With DFT (PBEsol), we obtain for LaNdFeO₄ (space group I4mm, tetragonal) a maximum site-projected spin moment of 2.753 μ_B.
With DFT (PBEsol), we obtain for HgInAlTe₄ (space group I-4, tetragonal) a cell volume per atom of 32.7 Å^3/atom.
With DFT (PBE), we obtain for ScSi₂NbO₈ (space group I-4m2, tetragonal) (remark: without LO-TO splitting) a highest-frequency Γ mode without LO–TO splitting of 1005 1/cm.
Calculations on t-zirconium oxide (+3% uniaxial strain along [110]) with DFT (PBEsol) yield an a of 3.628 Å, a cell length c of 5.159 Å, a theoretical density of 6.030 g/cm³, an average nearest-neighbor distance ⟨dNN⟩ of 2.086 Å, a d_min(O–first shell) of 2.086 Å and a longest O bond length in the first coordination shell of 2.086 Å. When unstrained ZrO2 (P42/nmc) is measured, a = 3.599, c = 5.159 Å (powder X-ray diffraction). When unstrained ZrO2 (tetragonal, P42/nmc) is measured, the density is 5.94 g/cm³.
With DFT (PBEsol), we obtain for InAlAsP (space group Pmm2, orthorhombic) (-3% biaxial strain in the (001) plane) a longest As bond length in the first coordination shell of 2.578 Å and a strain perpendicular to the (001) plane of 3.214 %.
Calculations on WReO₆ (space group Fm-3m, cubic) with PET-OMat-S (machine-learned potential) yield an energy relative to the P4/mmm phase of 14.65 meV/atom.
Calculations on ScInNb2O8 (space group P2) (+1.5% shear strain between [001] and [010]) with DFT (PBE) (remark: doubtful) yield a harmonic average of the effective mass of holes over crystal directions of 2.496 m_0.
Calculations on a sheet of GeSnSe4 with HSE06+D3(BJ) yield a calculated minimum direct band gap of 1.017 eV.
With PET-MAD-S 1.6+D3(BJ) (machine-learned potential), we obtain for In₄TeSe₂S (space group P3m1, trigonal) a ΔHf of -0.62 eV per atom.
With DFT (PBEsol), we obtain for Cs2CaCl4 (space group I4/mmm) (on the lattice of Cs2CrCl4) a calculated minimum direct band gap of 5.279 eV.
Calculations on ZrNbTi₂O₈ (space group C222, orthorhombic) (+1.6% biaxial strain in the (010) plane) with DFT-LDA yield a net magnetization of 0.00 μB/atom.
Calculations on Li₂Br₃ (space group R-3c, rhombohedral) (on the lattice of Li2I3) with DFT (PBE) yield a density of states N(E) averaged over approximately EF ± 0.2 eV of 1.381 states/eV per atom.
With PET-OMat-S+D3(BJ) (machine-learned potential), we obtain for CaCdCl4 (space group C2/m) a cell volume per atom of 26.3 Å^3/atom.
With DFT (PBEsol), we obtain for Y4P2O3 (space group P-6m2) a theoretical density of 4.834 g/cm³, an average nearest-neighbor distance ⟨dNN⟩ of 2.400 Å, an a of 7.104 Å, a cell length c of 3.659 Å and a mean first-shell distance at the Y site of 2.356 Å.
Calculations on Al₂Au (space group I4/mcm, tetragonal) (+1.5% biaxial strain in the (110) plane) with PET-OMAD-S (machine-learned potential) yield a ΔE vs. the undeformed cell of 2.249 meV/atom and a mean in-plane stress σ∥ (positive = tensile) of 1.271 GPa.
With DFT (PBE), we obtain for K2LaScTe4 (space group C2/m) a calculated minimum direct band gap of 1.179 eV.
With DFT (PBE), we obtain for Zn₂SnSiO₆ (space group R3, rhombohedral) (+2.4% biaxial strain in the (0001) plane) a cell volume per atom of 11.0 Å^3/atom.
With DFT-LDA, we obtain for CsRbAuInCl6 (space group F-43m) a cell volume per atom of 26.6 Å^3/atom.
Calculations on LaYSc₂O₆ (space group R32, rhombohedral) with DFT (PBE) yield a cell volume per atom of 13.2 Å^3/atom.
Calculations on CaPd₂Ge₂ (space group I4/mmm, tetragonal) (+1.5% biaxial strain in the (001) plane) with r2SCAN meta-GGA yield an a of 4.353 Å, a cell length c of 10.01 Å, a theoretical density of 6.968 g/cm³, an average nearest-neighbor distance ⟨dNN⟩ of 2.671 Å, a d_min(Ge–first shell) of 2.509 Å and a longest Ge bond length in the first coordination shell of 2.512 Å. In experiments on unstrained CaPd2Ge2 (ThCr2Si2-type tetragonal, I4/mmm), a = 4.322, c = 9.967 Å (300 K, powder XRD).
With DFT (PBEsol), we obtain for a sheet of HgBiSe2S an ionization energy of 5.22 eV.
Calculations on In2GaAlO6 (space group P-6m2) (+1% biaxial strain in the (0001) plane) with MACE-MPA-0 (machine-learned potential) yield a ΔE vs. the undeformed cell of 2.047 meV/atom and a mean in-plane stress σ∥ (positive = tensile) of 2.770 GPa.
With SevenNet-l3i5 (machine-learned potential), we obtain for ZrTaNb₂N₄ (space group P3m1, trigonal) (remark: without LO-TO splitting) a highest-frequency Γ mode without LO–TO splitting of 718 1/cm.
Calculations on ScBN₂ (space group Pmma, orthorhombic) with DFT-LDA yield a calculated minimum direct band gap of 1.098 eV.
With DFT (PBEsol), we obtain for A15 Nb₃Rh (-0.8% biaxial strain in the (001) plane) a calculated electronic band gap of 0.00 eV. Measurements on unstrained Nb3Rh (Pm-3n) find a band gap of 0 eV (a metal, no gap).
Calculations on a sheet of HfZrSe4 (+1% biaxial strain in its plane) with DFT (PBE) yield an electron affinity (EA) of 5.04 eV.
Calculations on Sc₂PtPdBi₂ (space group R3m, rhombohedral) with DFT (PBEsol) yield a ΔHf of -0.91 eV per atom.
Calculations on Rb2PtC2 (space group P-3m1) with r2SCAN meta-GGA yield an a of 5.405 Å, a cell length c of 5.203 Å, a theoretical density of 4.920 g/cm³ and an average nearest-neighbor distance ⟨dNN⟩ of 2.165 Å. As measured, it has a = 5.369, c = 5.224 Å (diffraction).
With MACE-MPA-0 (machine-learned potential), we obtain for TaSbO₅ (space group Pm, monoclinic) (+2.4% uniaxial strain along [010]) a cell volume per atom of 14.5 Å^3/atom.
Calculations on tellurium (space group C2/m, monoclinic) with DFT-LDA (remark: doubtful: it includes the strain energy of another functional's geometry) yield an energy relative to the P3121 phase of 18.20 meV/atom.
With DFT (PBEsol), we obtain for NaNbSe₃ (space group R3c, rhombohedral) (remark: without LO-TO splitting) a highest-frequency Γ mode without LO–TO splitting of 273 1/cm.
With DFT (PBEsol), we obtain for Zr₅Ge₃ (space group P6₃/mcm, hexagonal) (+2% uniaxial strain along [0001]) a cell volume per atom of 19.6 Å^3/atom.